Simulation summary

compound & space group & system & theory & remark & highest optical phonon frequency at Γ [1/cm] & measured \\
\hline
InV$_{2}$ & I4/mmm, tetragonal & - & N12 & without LO-TO splitting & 290 & - \\
ThAgLiCs$_{2}$O$_{4}$ & Cm, monoclinic & constrained to the Rb$_{2}$LiAgThO$_{4}$ lattice & PBEsol & without LO-TO splitting & 615 & - \\
Ge$_{3}$SeTe$_{2}$ & P3m1, trigonal & +1.2% isotropic strain within the (0001) plane & r2SCAN & without LO-TO splitting & 188 & - \\
Hg$_{2}$Cd$_{5}$S$_{6}$Se & Imm2, orthorhombic & uniaxially strained by -1% along [100] & HSE06 & without LO-TO splitting & 292 & - \\
Al$_{2}$SSe$_{2}$ & I4$_{1}$md, tetragonal & - & PET-OMat-S (machine-learned potential) & without LO-TO splitting & 482 & - \\
monoclinic MoZnO$_{4}$ & - & -3% isotropic strain within the (100) plane & PET-OMat-S (machine-learned potential) & without LO-TO splitting & 809 & unstrained MoZnO4 (P2/c): highest zone-centre phonon = 878 cm⁻¹ (powder, FT-Raman) \\
CdAt$_{2}$ & R$\bar{3}$m, rhombohedral & under 1 GPa & optB88-vdW & without LO-TO splitting & 122 & - \\
D1a Ni$_{4}$W & - & - & MEAM (force field) & without LO-TO splitting & 303 & - \\